First-principles data

formula & symmetry & case & method & volume [Å³ per atom] & experimental value \\
\hline
MgZn4Se2Te3 & I-4m2 & - & RPBE & 29.7 & - \\
cubic SrTiO3 & - & -1.5% (111) biaxial strain & PBE & 12.1 & unstrained SrTiO3 (Pm-3m): volume = 11.91 Å³/atom (diffraction) \\
ScLuO3 & R3, rhombohedral & - & MACE-MPA-0 (machine-learned potential) & 12.7 & - \\
Ag3Cu5O4 & Cm, monoclinic & - & CHGNet 0.3.0+D3(BJ) (machine-learned potential) & 14.2 & - \\
L12 CoPd3 & - & - & PBE & 14.4 & - \\
TaRuCN & P-6, hexagonal & - & PET-OMat-S (machine-learned potential) & 11.3 & - \\
Mg3ZnO4 & C2/m, monoclinic & -3.6% (001) biaxial strain & PBEsol & 9.0 & - \\
full-Heusler TaFe2Al & - & - & MACE-MPA-0 (machine-learned potential) & 12.9 & - \\
GeAs2S2Te2 & R3m, rhombohedral & - & rev-vdW-DF2 & 23.8 & - \\
NbV3O8 & Cm, monoclinic & spin-paired calculation & PBEsol & 11.4 & - \\
NiW3 & Fm-3m, cubic & - & LDA & 14.2 & - \\
CdMgC2S6 & R-3, rhombohedral & - & PET-MAD-S 1.6 (machine-learned potential) & 19.4 & - \\